Relaxed structures from a DFT study of Pb on Ce's site in CeO2 (Fm-3m)

They can include metastable forms and reference structures, such as a clean host or a free molecule. Learned potentials proposed many of the starting structures, and made any amorphous part.

A periodic cell (Ce19O40Pb, charge -1, net moment 1 μB), relaxed in HSE06:
60
Lattice="-2.7188 5.4377 8.1565 8.1565 5.4377 2.7188 -8.1565 5.4377 -2.7188" pbc="T T T"
Pb -8.152 5.441 -2.715
O -6.741 6.853 -1.302
Ce -2.713 2.722 0.001
Ce -5.432 5.444 0.004
Ce 0.006 5.443 0.005
Ce -2.713 8.163 0.002
O -4.075 4.082 1.36
O -1.357 4.091 1.355
O 1.356 4.096 1.366
O 4.067 4.086 1.372
O -6.793 6.798 1.383
O -4.076 6.806 1.359
O -1.357 6.791 1.356
O 1.355 6.796 1.367
O 4.066 6.797 1.372
O -4.091 9.525 1.364
O -1.406 9.47 1.414
O 1.411 9.478 1.412
Ce 0.003 2.722 2.723
Ce -2.714 5.442 2.714
Ce 2.715 5.443 2.724
Ce -5.432 8.161 2.724
Ce 0.002 8.164 2.724
Ce -2.712 10.879 2.724
O -9.459 9.47 4.033
O -1.361 4.088 4.066
O 1.361 4.08 4.085
O -4.072 6.799 4.064
O -1.36 6.799 4.069
O 1.363 6.803 4.086
O 4.068 6.801 4.083
O 6.756 6.846 4.128
O -6.774 9.525 4.083
O -4.069 9.518 4.081
O -1.347 9.526 4.1
O 1.364 9.522 4.1
O -4.07 12.242 4.081
O -1.348 12.237 4.098
Ce 0.004 5.442 5.442
Ce -2.711 8.159 5.443
Ce 2.724 8.162 5.442
Ce -5.423 10.881 5.443
Ce -2.709 13.601 5.442
Ce 0.006 10.88 5.452
O -4.124 6.851 6.75
O -1.307 6.846 6.757
O 1.381 6.801 6.802
O -6.776 9.524 6.795
O -4.064 9.532 6.799
O -1.351 9.528 6.81
O 1.367 9.519 6.806
O 4.084 9.523 6.785
O -6.773 12.234 6.793
O -4.063 12.232 6.8
O -1.351 12.228 6.81
O 1.368 12.243 6.807
Ce 0.005 8.159 8.166
Ce 2.723 10.881 8.161
Ce 0.005 13.601 8.164
O 4.036 9.475 9.471

A periodic cell (Ce19O40Pb, charge -2), relaxed in HSE06:
60
Lattice="-2.7188 5.4377 8.1565 8.1565 5.4377 2.7188 -8.1565 5.4377 -2.7188" pbc="T T T"
O -6.691 6.893 -1.264
Ce -2.718 2.717 -0.022
Ce -5.439 5.437 -0.015
Ce -2.718 8.157 -0.023
O -4.086 4.073 1.322
O -1.368 4.097 1.32
O -4.086 6.802 1.322
O -1.368 6.778 1.32
O -4.127 9.523 1.344
O 1.334 4.097 1.355
O 4.032 4.085 1.363
O -6.799 6.79 1.395
O 1.333 6.777 1.356
O 4.032 6.79 1.363
O -1.468 9.42 1.452
O 1.466 9.42 1.455
Ce -0.01 2.717 2.706
Ce -2.716 5.437 2.681
Ce 2.694 5.437 2.705
Ce -5.437 8.156 2.705
Ce -0.01 8.157 2.705
Ce -2.717 10.875 2.704
O -1.376 4.084 4.018
O -4.075 6.79 4.015
O -1.375 6.79 4.018
O -9.407 9.42 3.96
O 1.335 4.073 4.074
O 1.335 6.802 4.074
O 4.03 6.79 4.063
O -6.748 9.522 4.068
O -4.055 9.51 4.057
O -1.343 9.522 4.113
O 1.357 9.523 4.114
O -4.054 12.239 4.056
O -1.342 12.228 4.113
O 6.688 6.893 4.171
Ce -0.001 5.437 5.426
Ce -2.709 8.156 5.425
Ce 2.719 8.156 5.424
Ce -5.413 10.875 5.427
Ce -0.001 10.875 5.449
Ce -2.709 13.594 5.424
O -4.184 6.893 6.674
O -1.249 6.892 6.678
O 4.081 9.522 6.735
O 1.409 6.79 6.787
O -6.749 9.521 6.768
O -4.052 9.535 6.775
O -1.35 9.534 6.81
O 1.369 9.51 6.807
O -6.749 12.229 6.768
O -4.052 12.216 6.776
O -1.35 12.215 6.81
O 1.369 12.24 6.808
Pb -2.718 5.437 8.143
Ce -2.719 10.875 8.143
Ce 2.721 10.875 8.143
Ce 0.001 8.156 8.153
Ce 0.001 13.594 8.153
O 3.973 9.421 9.393

A periodic cell (Ce19O40Pb, charge +1, net moment 1 μB), relaxed in HSE06:
60
Lattice="-2.7188 5.4377 8.1565 8.1565 5.4377 2.7188 -8.1565 5.4377 -2.7188" pbc="T T T"
O -7.19 6.649 -1.489
O -4.28 6.816 -1.343
Ce -2.703 2.755 -0.029
Ce -5.444 5.372 0.039
Ce -0.007 5.449 0.008
Ce -2.764 8.125 -0.016
O -4.095 4.055 1.328
O -6.771 6.849 1.302
O -1.349 6.86 1.338
O -1.288 9.595 1.283
O 1.373 3.994 1.373
O -1.372 4.142 1.391
O 4.075 4.108 1.359
O 1.378 6.704 1.36
O -4.061 6.761 1.391
O -4.041 9.477 1.368
O 1.489 9.369 1.481
Ce 2.754 5.424 2.713
Ce -2.709 5.466 2.726
Ce 0.044 8.148 2.711
Ce -5.434 8.158 2.725
Ce 0 2.801 2.798
Ce -2.719 10.849 2.758
O -1.336 6.779 4.03
O -1.372 9.498 4.046
O 1.392 4.134 4.095
O -4.076 6.822 4.121
O 1.418 6.838 4.075
O 4.188 6.776 4.077
O 6.875 6.883 4.145
O -6.84 9.495 4.082
O -4.096 9.54 4.077
O 1.347 9.557 4.133
O -4.05 12.243 4.076
O -1.359 12.226 4.104
O -1.341 4.07 4.15
O -9.593 9.659 4.187
Ce -2.677 8.16 5.433
Ce 2.75 8.156 5.44
Ce -5.455 10.859 5.426
Ce -0.002 10.911 5.432
Ce -2.747 13.578 5.429
Ce 0.024 5.496 5.451
O -1.222 6.967 6.673
O 1.426 6.784 6.803
O -4.053 9.447 6.802
O -6.732 9.536 6.798
O 1.362 9.499 6.814
O 4.084 9.532 6.765
O -1.352 9.629 6.788
O -4.168 12.17 6.793
O 1.353 12.212 6.765
O -1.395 12.339 6.809
O -3.991 6.697 6.868
Ce -0.003 8.203 8.093
Ce 2.712 10.858 8.136
Ce 0.008 13.594 8.186
O 4.02 9.422 9.454
O 1.403 12.27 9.497
Pb 5.332 10.764 10.782

A periodic cell (Ce19O40Pb, charge +4), relaxed in DD-RSH-CAM with forces of up to 0.14 eV/Å left:
60
Lattice="-2.7188 5.4377 8.1565 8.1565 5.4377 2.7188 -8.1565 5.4377 -2.7188" pbc="T T T"
O -4.089 4.087 -1.332
O -4.272 6.843 -1.33
Ce -2.642 2.719 -0.036
Ce 0.008 5.46 0.016
Ce -2.813 8.052 0.047
Pb -0.251 10.431 0.016
Ce -5.373 5.308 0.101
O 1.213 1.351 0.51
O -6.813 6.8 1.124
O 1.428 6.826 1.348
O -4.069 4.035 1.363
O -1.365 4.026 1.362
O 1.402 4.077 1.382
O -4.068 6.731 1.402
O -1.492 9.387 1.386
O -4.147 9.479 1.359
O 1.263 9.585 1.402
O -1.317 6.727 1.473
Ce 2.766 5.475 2.724
Ce -5.457 8.161 2.691
Ce -2.76 10.832 2.739
Ce -0.053 2.813 2.778
Ce -2.7 5.421 2.756
Ce 0.025 8.119 2.786
O 7.166 6.685 3.997
O -1.369 9.534 4.047
O -1.428 12.251 4.039
O -1.325 4.062 4.079
O 1.331 4.099 4.112
O 1.452 6.784 4.067
O 4.244 6.772 4.075
O -4.09 6.859 4.084
O -6.807 9.547 4.097
O 1.366 9.492 4.127
O -9.587 9.631 4.116
O -4.082 9.554 4.067
O -4.177 12.249 4.105
O -1.321 6.812 4.312
Ce 0.084 5.383 5.4
Ce 2.752 8.155 5.439
Ce -2.775 8.285 5.35
Ce -0.031 10.934 5.379
Ce -2.766 13.556 5.424
Ce -5.516 10.9 5.47
O 1.314 12.293 6.684
O -3.796 6.715 6.806
O 1.19 6.87 6.79
O -4.089 9.482 6.775
O 4.133 9.543 6.795
O -1.297 9.564 6.76
O 1.468 9.627 6.805
O -1.415 12.291 6.782
O -4.182 12.169 6.858
O -1.465 6.877 7.424
Ce 2.803 10.952 8.113
Ce 0.006 13.596 8.142
Ce 0.222 8.496 8.15
O 3.991 9.401 9.485
O 1.411 9.61 9.531
O 1.501 12.29 9.458

A periodic cell (Ce19O40Pb, charge +4), relaxed in DD-RSH-CAM with forces of up to 0.29 eV/Å left:
60
Lattice="-2.7188 5.4377 8.1565 8.1565 5.4377 2.7188 -8.1565 5.4377 -2.7188" pbc="T T T"
O -4.096 4.095 -1.33
O -4.235 6.854 -1.287
Ce -2.727 2.759 -0.014
Ce -0.005 5.45 0.012
Pb -0.207 10.423 0.008
Ce -5.382 5.331 0.11
Ce -2.791 8.056 0.063
O -6.796 6.819 1.118
O 1.39 6.801 1.342
O 1.404 4.006 1.398
O -4.083 4.065 1.365
O -1.368 4.07 1.387
O 4.127 4.172 1.388
O -1.465 9.423 1.389
O -4.139 9.482 1.373
O 1.275 9.603 1.414
O -4.072 6.747 1.468
O -1.342 6.766 1.458
Ce 2.756 5.48 2.726
Ce -5.456 8.151 2.721
Ce -2.799 10.833 2.735
Ce -0.037 2.868 2.803
Ce -2.694 5.452 2.784
Ce 0.006 8.111 2.792
O 7.009 6.716 3.977
O -1.384 12.241 3.969
O -1.315 4.077 4.104
O 1.339 4.107 4.122
O 1.414 6.789 4.069
O 4.165 6.785 4.077
O -6.814 9.53 4.1
O -4.095 9.544 4.072
O -1.406 9.52 4.075
O 1.351 9.502 4.138
O -9.567 9.623 4.106
O -4.105 12.237 4.108
O -4.086 6.856 4.222
O -1.326 6.816 4.263
Ce 0.094 5.397 5.42
Ce -2.762 8.304 5.376
Ce -0.026 10.93 5.382
Ce -2.752 13.551 5.409
Ce 2.75 8.152 5.457
Ce -5.495 10.902 5.472
O 1.325 12.272 6.687
O 1.364 6.85 6.811
O -4.085 9.448 6.78
O 4.128 9.544 6.791
O -1.315 9.603 6.78
O 1.452 9.611 6.826
O -1.401 12.305 6.752
O -4.163 12.139 6.863
O -1.26 6.94 7.031
O -3.961 6.659 7.079
Ce 0 13.594 8.134
Ce 0.224 8.434 8.161
Ce 2.765 10.908 8.156
O -1.436 6.704 8.283
O 4.018 9.363 9.481
O 1.429 12.296 9.454

A periodic cell (Ce19O40Pb, charge +3, net moment 1 μB), relaxed in DD-RSH-CAM:
60
Lattice="-2.7188 5.4377 8.1565 8.1565 5.4377 2.7188 -8.1565 5.4377 -2.7188" pbc="T T T"
O -4.081 4.088 -1.331
O -4.24 6.85 -1.303
Ce -2.659 2.686 -0.021
Ce 0.009 5.44 0.02
Pb -0.284 10.538 0.043
Ce -5.366 5.303 0.11
Ce -2.792 8.057 0.066
O -6.803 6.796 1.102
O -4.066 4.047 1.38
O -1.364 4.029 1.372
O 1.402 3.999 1.395
O 4.133 4.173 1.388
O -4.072 6.736 1.423
O 1.388 6.813 1.378
O -1.46 9.386 1.405
O -4.132 9.481 1.372
O 1.275 9.632 1.41
O -1.342 6.732 1.452
Ce 2.75 5.467 2.737
Ce -5.455 8.161 2.696
Ce -2.732 10.874 2.742
Ce -0.088 2.781 2.786
Ce -2.7 5.432 2.766
Ce 0.008 8.121 2.793
O -1.325 4.06 4.092
O 1.333 4.092 4.122
O 6.986 6.675 4.098
O 1.415 6.772 4.086
O 4.172 6.776 4.075
O -4.081 6.863 4.095
O -6.832 9.533 4.097
O -4.11 9.542 4.088
O -1.39 9.528 4.068
O 1.362 9.478 4.14
O -9.598 9.66 4.116
O -4.086 12.248 4.106
O -1.385 12.246 4.111
O -1.329 6.805 4.249
Ce 0.083 5.374 5.407
Ce -2.806 8.267 5.361
Ce -0.026 10.915 5.41
Ce 2.76 8.137 5.465
Ce -5.49 10.9 5.463
Ce -2.752 13.576 5.463
O 1.327 12.28 6.691
O -3.964 6.719 6.814
O 1.378 6.845 6.815
O -4.071 9.471 6.794
O 4.128 9.549 6.824
O -1.307 9.616 6.788
O 1.449 9.6 6.816
O -1.401 12.322 6.827
O -4.162 12.165 6.852
O -1.234 6.972 6.994
Ce 2.786 10.959 8.143
O -1.466 6.73 8.229
Ce 0.237 8.443 8.171
Ce -0.016 13.623 8.157
O 4.007 9.407 9.531
O 1.419 12.29 9.471

A periodic cell (Ce19O40Pb, charge +2), relaxed in DD-RSH-CAM with forces of up to 0.10 eV/Å left:
60
Lattice="-2.7188 5.4377 8.1565 8.1565 5.4377 2.7188 -8.1565 5.4377 -2.7188" pbc="T T T"
O -4.064 4.07 -1.321
O -4.231 6.829 -1.285
Ce -2.665 2.679 -0.005
Ce 0.006 5.445 0.027
Pb -0.221 10.62 0.045
Ce -5.362 5.314 0.101
Ce -2.785 8.084 0.051
O -6.801 6.791 1.091
O 1.389 3.995 1.413
O -4.071 4.054 1.385
O -1.369 4.053 1.383
O -4.07 6.753 1.44
O -1.355 6.76 1.42
O 1.374 6.8 1.394
O -1.419 9.433 1.39
O -4.109 9.486 1.368
O 1.31 9.612 1.419
Ce 2.74 5.446 2.74
Ce -5.443 8.175 2.713
Ce -0.083 2.792 2.792
Ce -2.7 5.45 2.772
Ce 0.005 8.127 2.788
Ce -2.723 10.875 2.755
O -1.33 4.07 4.103
O 1.348 4.086 4.136
O 6.95 6.712 4.139
O -4.081 6.847 4.117
O 1.406 6.777 4.105
O 4.159 6.779 4.08
O -6.833 9.528 4.113
O -4.118 9.542 4.09
O -1.383 9.526 4.085
O 1.364 9.483 4.137
O -9.573 9.61 4.112
O -4.058 12.246 4.1
O -1.373 12.25 4.137
O -1.338 6.803 4.163
Ce -2.78 8.227 5.421
Ce -0.021 10.906 5.419
Ce 0.056 5.403 5.459
Ce 2.761 8.138 5.467
Ce -5.469 10.887 5.463
Ce -2.739 13.587 5.474
O -1.248 6.953 6.746
O 1.336 12.267 6.691
O -4.024 6.743 6.827
O 1.426 6.826 6.837
O -4.063 9.481 6.809
O 4.111 9.542 6.835
O -1.321 9.639 6.81
O 1.415 9.567 6.808
O -4.154 12.191 6.834
O -1.398 12.32 6.845
O -1.475 6.736 8.126
Ce 0.166 8.351 8.133
Ce 2.753 10.934 8.152
Ce -0.02 13.622 8.163
O 1.391 9.568 9.523
O 1.39 12.262 9.478
O 4.034 9.456 9.555

A periodic cell (Ce19O40Pb, charge +1, net moment 1 μB), relaxed in DD-RSH-CAM with forces of up to 0.15 eV/Å left:
60
Lattice="-2.7188 5.4377 8.1565 8.1565 5.4377 2.7188 -8.1565 5.4377 -2.7188" pbc="T T T"
O -4.13 4.013 -1.293
O -6.648 6.992 -1.216
Ce -5.43 5.489 0.011
Ce -2.711 8.149 0.025
Ce -2.777 2.801 0.076
Pb -0.031 10.786 0.089
O -4.084 6.882 1.337
O -4.115 9.604 1.334
O 1.294 9.677 1.269
O -1.365 3.979 1.36
O -4.067 4.156 1.42
O 1.372 4.221 1.373
O -6.809 6.733 1.419
O -1.352 6.694 1.39
O 1.381 6.935 1.355
O -1.425 9.382 1.445
Ce 0.032 2.736 2.721
Ce -2.711 5.443 2.743
Ce 2.738 5.468 2.715
Ce 0.012 8.14 2.735
Ce -5.425 8.162 2.725
Ce -2.735 10.859 2.718
O -1.378 4.168 4.042
O -4.059 6.735 4.046
O 6.9 6.675 3.952
O -9.361 9.325 3.954
O 1.384 9.444 4.014
O -4.012 9.46 4.041
O -1.397 12.314 4.016
O 1.321 4.013 4.108
O 1.428 6.726 4.075
O 4.139 6.888 4.11
O -6.709 9.571 4.112
O -1.329 9.599 4.105
O -4.158 12.162 4.084
O -1.3 6.885 4.151
Ce 0.007 5.379 5.441
Ce 2.7 8.142 5.444
Ce -2.666 8.227 5.385
Ce 0.015 10.871 5.431
Ce -2.676 13.595 5.433
Ce -5.437 10.895 5.454
O -4.177 6.979 6.686
O 1.204 6.854 6.782
O -1.346 9.384 6.805
O -4.093 9.64 6.785
O 1.379 9.574 6.753
O -1.344 12.095 6.779
O -6.73 12.165 6.791
O 1.38 12.281 6.821
O -4.034 12.381 6.822
O -1.658 6.632 6.918
O 4.057 9.439 6.864
Ce 2.693 10.825 8.096
Ce 0.038 13.58 8.135
Ce -0.01 8.157 8.205
Ce -2.715 10.888 8.156
O 1.4 9.435 9.471
O 1.396 12.17 9.525
O 4.173 9.708 9.594

A periodic cell (Ce19O40Pb), relaxed in DD-RSH-CAM:
60
Lattice="-2.7188 5.4377 8.1565 8.1565 5.4377 2.7188 -8.1565 5.4377 -2.7188" pbc="T T T"
O -4.085 4.078 -1.358
O -6.816 6.778 -1.381
O -4.088 6.799 -1.358
Pb 0.002 0.001 0.001
Ce -2.712 2.713 0.005
Ce -5.437 5.437 -0.005
Ce 0.002 5.439 0.001
Ce -2.714 8.163 0.001
O -6.793 6.8 1.345
O -1.34 9.537 1.339
O -4.075 4.077 1.368
O -1.358 4.081 1.367
O 1.367 4.073 1.359
O 4.085 4.079 1.361
O -4.075 6.796 1.371
O -1.358 6.804 1.364
O 1.366 6.797 1.361
O -4.063 9.515 1.362
O 1.35 9.521 1.352
Ce 0.002 2.714 2.715
Ce -2.72 5.439 2.723
Ce 2.723 5.438 2.722
Ce -5.437 8.158 2.718
Ce 0.003 8.164 2.715
Ce -2.713 10.878 2.721
O -1.356 4.077 4.092
O 1.37 4.081 4.076
O -4.081 6.8 4.092
O -1.359 6.797 4.086
O 1.369 6.801 4.076
O 4.089 6.798 4.082
O 6.809 6.792 4.07
O -9.536 9.539 4.101
O -6.81 9.514 4.075
O -4.089 9.517 4.08
O -1.36 9.516 4.068
O 1.363 9.517 4.071
O -4.085 12.238 4.082
O -1.359 12.237 4.072
Ce -0.004 5.442 5.439
Ce -2.719 8.152 5.442
Ce 2.72 8.157 5.44
Ce -5.44 10.874 5.435
Ce 0.004 10.878 5.435
Ce -2.722 13.601 5.444
O -4.055 6.775 6.82
O -1.367 6.796 6.804
O 1.352 6.797 6.796
O -4.082 9.509 6.799
O -1.359 9.52 6.791
O 1.358 9.515 6.789
O 4.078 9.517 6.807
O -4.085 12.231 6.799
O -1.359 12.243 6.793
O 1.358 12.236 6.787
Ce -0.004 8.15 8.153
Ce 2.719 10.872 8.163
Ce -0.004 13.601 8.157
O 4.086 9.519 9.525
O 1.373 12.238 9.514

A periodic cell (Ce19O40Pb, charge -1, net moment 1 μB), relaxed in DD-RSH-CAM with forces of up to 0.13 eV/Å left:
60
Lattice="-2.7188 5.4377 8.1565 8.1565 5.4377 2.7188 -8.1565 5.4377 -2.7188" pbc="T T T"
O -6.737 6.858 -1.299
Pb 0.006 0.006 0.005
Ce -2.711 2.719 0.001
Ce -5.44 5.444 0.002
Ce 0.005 5.443 0.005
Ce -2.71 8.166 0.002
O -4.075 4.085 1.357
O -1.359 4.091 1.355
O 1.356 4.097 1.368
O 4.068 4.085 1.369
O -6.793 6.8 1.386
O -4.076 6.803 1.356
O -1.359 6.789 1.355
O 1.355 6.795 1.368
O 4.065 6.797 1.369
O -4.094 9.523 1.363
O -1.408 9.468 1.417
O 1.413 9.475 1.413
Ce 0.002 2.72 2.721
Ce -2.712 5.442 2.719
Ce 2.719 5.443 2.722
Ce -5.432 8.162 2.724
Ce 0.001 8.166 2.72
Ce -2.711 10.88 2.716
O -9.458 9.467 4.031
O -1.359 4.088 4.066
O 1.357 4.082 4.086
O -4.071 6.8 4.061
O -1.357 6.8 4.068
O 1.358 6.8 4.085
O 4.065 6.803 4.082
O 6.754 6.849 4.13
O -6.77 9.522 4.084
O -4.065 9.52 4.081
O -1.35 9.526 4.1
O 1.364 9.519 4.102
O -4.066 12.238 4.081
O -1.35 12.238 4.099
Ce 0.004 5.442 5.45
Ce -2.711 8.157 5.446
Ce 2.724 8.161 5.442
Ce -5.428 10.881 5.444
Ce 0.004 10.879 5.447
Ce -2.71 13.603 5.445
O -4.126 6.856 6.748
O -1.305 6.849 6.754
O 1.383 6.803 6.803
O -6.776 9.523 6.798
O -4.064 9.534 6.797
O -1.35 9.528 6.811
O 1.369 9.523 6.808
O 4.085 9.52 6.783
O -6.773 12.235 6.797
O -4.063 12.232 6.798
O -1.349 12.226 6.81
O 1.367 12.241 6.811
Ce 0.003 8.158 8.166
Ce 2.732 10.881 8.164
Ce 0.002 13.604 8.164
O 4.036 9.474 9.472

A periodic cell (Ce19O40Pb, charge -2), relaxed in DD-RSH-CAM with forces of up to 0.15 eV/Å left:
60
Lattice="-2.7188 5.4377 8.1565 8.1565 5.4377 2.7188 -8.1565 5.4377 -2.7188" pbc="T T T"
O -6.682 6.898 -1.256
Ce -2.716 2.717 -0.023
Ce -5.436 5.438 -0.017
Ce -2.716 8.158 -0.022
O -4.086 4.073 1.319
O -1.368 4.098 1.317
O -4.086 6.803 1.32
O -1.368 6.778 1.317
O -4.129 9.524 1.344
O 1.331 4.097 1.354
O 4.027 4.086 1.367
O -6.798 6.789 1.397
O 1.33 6.777 1.355
O 4.027 6.788 1.366
O -1.476 9.415 1.461
O 1.475 9.413 1.462
Ce -0.01 2.717 2.703
Ce -2.715 5.437 2.676
Ce 2.689 5.437 2.705
Ce -5.437 8.157 2.704
Ce -0.01 8.157 2.703
Ce -2.715 10.875 2.707
O -1.379 4.084 4.013
O -4.075 6.789 4.012
O -1.379 6.789 4.013
O -9.399 9.414 3.951
O 1.332 4.072 4.074
O 1.332 6.804 4.073
O 4.027 6.788 4.064
O -6.745 9.523 4.067
O -4.053 9.509 4.058
O -1.339 9.523 4.118
O 1.358 9.524 4.116
O -4.052 12.24 4.057
O -1.339 12.227 4.118
O 6.681 6.899 4.18
Ce -0.002 5.438 5.423
Ce -2.709 8.155 5.427
Ce 2.719 8.156 5.423
Ce -5.408 10.875 5.428
Ce -2.709 13.595 5.427
Ce -0.001 10.875 5.454
O -4.193 6.898 6.666
O -1.241 6.898 6.669
O 4.081 9.523 6.732
O 1.412 6.789 6.786
O -6.744 9.522 6.764
O -4.048 9.535 6.776
O -1.351 9.535 6.813
O 1.369 9.508 6.809
O -6.744 12.228 6.764
O -4.049 12.216 6.776
O -1.35 12.215 6.813
O 1.369 12.241 6.81
Pb -2.718 5.437 8.144
Ce -2.719 10.875 8.143
Ce 2.718 10.875 8.145
Ce -0.001 8.156 8.154
Ce -0.001 13.594 8.154
O 3.964 9.415 9.385

A periodic cell (Ce19O40Pb, charge +1, net moment 1 μB), relaxed in DD-RSH-CAM with forces of up to 0.13 eV/Å left:
60
Lattice="-2.7188 5.4377 8.1565 8.1565 5.4377 2.7188 -8.1565 5.4377 -2.7188" pbc="T T T"
O -7.186 6.636 -1.474
O -4.271 6.861 -1.325
Ce -2.726 2.775 -0.055
Ce -5.45 5.375 0.036
Ce -0.007 5.451 0.012
Ce -2.762 8.13 -0.013
O -4.112 4.029 1.307
O -6.757 6.874 1.29
O -1.343 6.899 1.333
O -1.289 9.624 1.288
O 1.373 3.964 1.371
O -1.376 4.174 1.388
O 4.079 4.156 1.376
O -4.057 6.735 1.398
O 1.38 6.67 1.37
O -4.031 9.447 1.383
O 1.502 9.341 1.493
Ce 2.755 5.424 2.722
Ce -2.708 5.471 2.722
Ce 0.039 8.142 2.716
Ce -5.435 8.152 2.723
Ce 0.018 2.796 2.794
Ce -2.729 10.838 2.763
O -1.344 6.728 4.028
O -1.389 9.447 4.038
O 1.402 4.156 4.083
O 4.162 6.75 4.071
O -4.084 6.862 4.132
O 1.394 6.867 4.085
O -6.847 9.455 4.069
O -4.111 9.58 4.074
O 1.34 9.585 4.148
O -1.341 12.172 4.106
O -4.032 12.28 4.071
O -1.33 4.025 4.154
O 6.819 6.918 4.152
O -9.576 9.685 4.182
Ce -2.678 8.156 5.435
Ce 2.746 8.151 5.44
Ce -5.45 10.866 5.423
Ce -0.003 10.902 5.433
Ce -2.734 13.577 5.424
Ce 0.024 5.489 5.452
O -1.206 7 6.66
O 4.088 9.569 6.747
O 1.353 12.17 6.75
O 1.435 6.741 6.806
O -4.05 9.416 6.799
O 1.373 9.453 6.836
O -6.729 9.579 6.783
O -1.35 9.666 6.791
O -4.164 12.137 6.798
O -1.398 12.376 6.817
O -3.997 6.678 6.869
Ce -0.005 8.204 8.105
Ce 2.716 10.858 8.129
Pb -2.812 16.204 8.072
Ce 0.004 13.593 8.177
O 4.022 9.393 9.444
O 1.405 12.309 9.485

A periodic cell (Ce19O40Pb, charge +1, net moment 1 μB), relaxed in HSE06 with forces of up to 0.16 eV/Å left:
60
Lattice="-2.7188 5.4377 8.1565 8.1565 5.4377 2.7188 -8.1565 5.4377 -2.7188" pbc="T T T"
O -4.117 4.058 -1.32
O -6.679 6.94 -1.241
Ce -5.423 5.478 0.018
Ce -2.708 8.153 0.028
Ce -2.742 2.794 0.051
Pb -0.023 10.782 0.097
O -4.093 9.576 1.347
O 1.299 9.636 1.289
O -1.352 4.014 1.361
O -4.067 4.133 1.398
O 1.373 4.183 1.366
O -1.335 6.723 1.391
O -6.8 6.755 1.399
O -4.068 6.851 1.357
O 1.408 6.891 1.365
O -1.409 9.414 1.423
Ce 0.04 2.73 2.72
Ce -2.71 5.439 2.738
Ce 2.749 5.47 2.724
Ce 0.005 8.142 2.74
Ce -5.429 8.157 2.723
Ce -2.726 10.87 2.712
O 6.893 6.696 3.972
O -9.394 9.365 3.991
O 1.376 9.463 4.04
O -1.385 12.289 4.021
O 1.352 4.041 4.091
O -1.362 4.13 4.058
O 1.395 6.743 4.081
O -4.07 6.765 4.053
O -1.32 6.85 4.139
O 4.13 6.87 4.096
O -6.735 9.543 4.094
O -4.039 9.498 4.056
O -1.347 9.572 4.089
O -4.145 12.197 4.082
Ce -0.002 5.377 5.435
Ce 2.697 8.147 5.441
Ce -2.702 8.224 5.386
Ce -5.451 10.9 5.447
Ce 0.008 10.863 5.427
Ce -2.687 13.59 5.435
O -4.133 6.937 6.706
O 1.2 6.827 6.797
O -1.347 9.42 6.799
O 1.368 9.543 6.773
O 4.072 9.467 6.838
O -4.093 9.621 6.79
O -1.348 12.137 6.774
O -6.745 12.203 6.804
O -4.055 12.34 6.811
O 1.363 12.252 6.803
O -1.692 6.655 6.917
Ce 2.711 10.829 8.106
Ce 0.035 13.588 8.13
Ce -0.007 8.174 8.219
Ce -2.705 10.896 8.151
O 1.395 9.482 9.5
O 1.444 12.22 9.509
O 4.172 9.662 9.594
